Q: What does an optimally tuned hybrid (PBE-based, with a spin-orbit correction) give for As2TeSe2 [P21/c]?
A: The computed direct–fundamental bandgap difference (optimally tuned hybrid functional) is 0.17 eV.

Q: What does r2SCAN+U give for Mg3Ni3MnO8 [C2/m]?
A: The computed Eg is 2.17 eV.

Task: estimate the DFT (r2SCAN) result for a dilute Cu solute in Nb5B6 [Cmmm].
Answer: solution energy of Cu relative to its pure element 1.36 eV, E_sol(Cu) at the solubility limit 1.36 eV, Cu impurity relaxation volume Ω_rel 7.8 Å³ and excess of the dissolution enthalpy at saturation over its element-referenced value 0.00 eV

Task: estimate the DFT-PBEsol result for orthorhombic Cu₂Y₂Zn (112) [Immm].
Answer: surface formation energy 1.24 J/m²

Task: estimate the r2SCAN+rVV10 result for Zr4TaN4 [I4/m].
Answer: volume per atom 12.9 Å3/atom

Q: What does DFT (r2SCAN) give for orthorhombic CaS₄Sc₂ [Pnma]?
A: The ΔEf is -2.28 eV atom⁻¹.

Q: What does RPBE give for the (301) surface of Ag8Au [I4/mmm] (remark: relaxed again to a volume 10% larger than its try's)?
A: The RPBE adsorption energy of O is 2.21 eV.

Q: What does r2SCAN+rVV10 give for tetragonal La₄O₄Sb₃ (103) [I4/mmm] (alternate slab termination)?
A: The surface formation energy is 0.75 J/m².

Q: What does DFT (r2SCAN) give for monoclinic Ba₂GaGeP (101̄) [P2₁/m]?
A: The surface formation energy is 0.42 J/m².

Task: estimate the DFT (r2SCAN) result for CuGePS [R3m].
Answer: crystal density 4.42 g/cm³, decomposition energy ΔEd (compound minus competing phases) -13 meV/atom and cohesive energy 3.82 eV atom⁻¹

Task: estimate the hybrid DFT (HSE06) result for hexagonal Al₃BC₃ [P6₃cm].
Answer: computed Eg 2.58 eV

Task: estimate the DFT (LDA) result for AuCu3-type PrSn₃ (211).
Answer: vacuum work function 3.97 eV

Task: estimate the hybrid DFT (HSE06) result for monoclinic F₃₆TaY₁₁ [C2].
Answer: computed Eg 3.19 eV

Q: What does DFT (r2SCAN) give for tetragonal RuScZn₂ [I4/mmm]?
A: The crystal density is 7.68 g/cm³, the decomposition energy ΔEd (compound minus competing phases) is -23 meV/atom, the cohesive energy is 3.75 eV atom⁻¹ and the DOS(EF) is 0.34 per eV per atom.

Q: What does hybrid DFT (HSE06) give for SrCaAl2Si2N6 [P1]?
A: The computed Eg (direct) is 4.63 eV and the computed E_gap with SO coupling is 4.63 eV.

Q: What does DFT (r2SCAN) give for orthorhombic CoZr₃ (021) [Cmcm]?
A: The vacuum work function is 3.19 eV.

Task: estimate the r2SCAN+rVV10 result for sphalerite SeZn (100).
Answer: surface formation energy 0.73 J/m²
As measured, SeZn (F-43m) has a surface energy of 0.6 J/m² ((110) face, fracture energy, fracture experiments).

Task: estimate the DFT (r2SCAN) result for L12 ScIr3 [Pm-3m].
Answer: crystal density 17.16 g/cm³, decomposition energy ΔEd (compound minus competing phases) 6 meV/atom, cohesive energy 7.01 eV atom⁻¹ and DOS(EF) 1.07 per eV per atom

Q: What does r2SCAN+rVV10 give for hexagonal K₂S [P6₃/mmc]?
A: The volume per atom is 27.6 Å3/atom.
As measured, K2S (Fm-3m) has a volume of 33.65 Å³/atom (diffraction).

Task: estimate the the study of adsorption in HSE06 (starting from r2SCAN's structures) result for orthorhombic CsIn₃O₅ (101) [Pnma].
Answer: energy of adsorption of CO from the Heyd–Scuseria–Ernzerhof (HSE06) functional -0.19 eV

Q: What does r2SCAN+rVV10 give for Sc2OsAl [P4/mmm]?
A: The ΔEf is -0.55 eV atom⁻¹.

Task: estimate the the study of a defect (r2SCAN, against HSE06's band edges) result for N at the O position (NO) in trigonal Ca₂O₃Sr [P3̄m1].
Answer: ΔHf of the defect at EF = E_VBM + Eg/2 in its most favorable growth limit 1.11 eV

Task: estimate the the study of adsorption in HSE06 (starting from r2SCAN's structures) result for monoclinic As₂Ga₂Sr (210) [P2/m].
Answer: energy of adsorption of CO from the Heyd–Scuseria–Ernzerhof (HSE06) functional -0.26 eV

Q: What does r2SCAN+rVV10 give for tetragonal BaCuO₅Pr₂ [P4/mbm] (remark: 4f moments left out; the magnetic order is undecided)?
A: The magnetic moment per atom is 0.11 μB per atom.

Task: estimate the r2SCAN+rVV10 result for triclinic AlGa₇O₁₂ [P1̄].
Answer: elastic shear modulus 84 GPa and Young's modulus 219 GPa

Task: estimate the DFT (r2SCAN) result for trigonal Hf₂N [P3̄m1].
Answer: elastic shear modulus 111 GPa and Young's modulus 279 GPa

Task: estimate the DFT (r2SCAN) result for hexagonal NSc₂Zn (202̄1) [P6₃/mmc].
Answer: surface formation energy 1.20 J/m²

Q: What does RPA on RPBE's orbitals, for r2SCAN's lowest face give for ZrTa2Al4 [I4/mmm]?
A: The RPA surface energy is 2.13 J/m².

Task: estimate the G0W0 with the Bethe-Salpeter equation (from r2SCAN) result for AgCl₆Cs₂Sb double perovskite.
Answer: lowest G₀W₀-BSE excitation energy at Q = 0 3.40 eV and computed exciton binding energy included in the optical gap 0.47 eV

Task: estimate the DFT (r2SCAN) result for monoclinic BiIrO₄ [P2₁/c].
Answer: ΔEf -1.02 eV atom⁻¹

Q: What does DFT (r2SCAN) give for a neutral N vacancy in ScHf3N2 [P63/mmc] (N-rich)?
A: The E_form is 3.74 eV.

Q: What does DFT (r2SCAN) give for cubic AgCoHf₄ [F4̄3m] (remark: the magnetic order is undecided)?
A: The highest magnetic moment on any atom is 0.08 μB, the saturation magnetization is 0.02 T, the abs((N_↑ − N_↓)/(N_↑ + N_↓)) at EF is 24 % and the energy gain of the FM state over the most stable alternative spin configuration is 1 meV per magnetic atom.